Simulation summary

Crystal; Space group; System; experimental value; Functional; Cell volume per atom [Å3/atom]
ZrTiZnGa; I4̄m2; biaxial ε∥ = -3.6%, (001) plane; -; LDA; 15.4
C12H10CuN12; P-1; +0.75% biaxial strain in the (001) plane; unstrained C12H10CuN12 (P-1): volume 10.92 Å³/atom (293 K, diffraction); rVV10; 10.6
In₆N₄PAs; P3m1; P = 4 GPa; -; OFR2; 18.1
InScZnO₄; R3m; -; -; r²SCAN; 12.7
Mg2CdZnO4; Pm; -0.8% uniaxial strain along [100]; -; PBEsol+D3; 12.8
TiRhCoCu; Pmmm; -; -; MACE-MPA-0 (machine-learned potential); 12.9
Fe₆InSi; R3̄m; -; -; SevenNet-l3i5 (machine-learned potential); 12.5
Nb7Mo; P4/mmm; -1.5% biaxial strain in the (110) plane; -; GFN1-xTB (tight binding); 18.3
C₂₀H₁₀Br₈O₄; P1̄; -; -; rVV10; 14.0
Mg₄La₂PtCd; Amm2; -; -; N12; 24.6
Hf₂BAs; Cmcm; -; -; r²SCAN+SOC; 16.3
KAlTe₂; Cccm; -; -; r²SCAN; 36.2
rock-salt cadmium(II) telluride; -; biaxial ε∥ = -0.75%, (110) plane; unstrained CdTe (F-43m): volume 34.01 Å³/atom (diffraction); MACE-MPA-0 (machine-learned potential); 28.8
Cs₂LiAlH₆; Fm3̄m; -; -; GGA-PBEsol; 14.3
LiBiSi₂O₆; R3; -; -; Hartree-Fock; 9.1
In; I4/mmm; -; volume 25.49 Å³/atom (diffraction); GGA-PBEsol; 25.8
PbCdSn2Se4; I4/mmm; -; -; SevenNet-0 (machine-learned potential); 27.2
Ba₂TaNbO₇; Amm2; -; -; r²SCAN; 14.8
MgCo₂BiO₆; R3; P = 12 GPa; -; GGA-PBEsol; 9.4
C52H46O4; P-1; at 3 GPa; C52H46O4 (P-1) at ambient pressure: volume 9.51 Å³/atom (100 K, diffraction); rVV10; 8.0
TiCo₂Zn₃; Cmmm; -; -; GGA-PBEsol; 12.5
C₆FI₂N₃O₆; C2; -; -; HSE06+D3; 17.1
Ba₃PbW₂O₆F₈; P1; -; -; r²SCAN; 15.5
Hf₂VS₆; R3̄; biaxial ε∥ = +1.5%, (0001) plane; -; rev-vdW-DF2; 20.7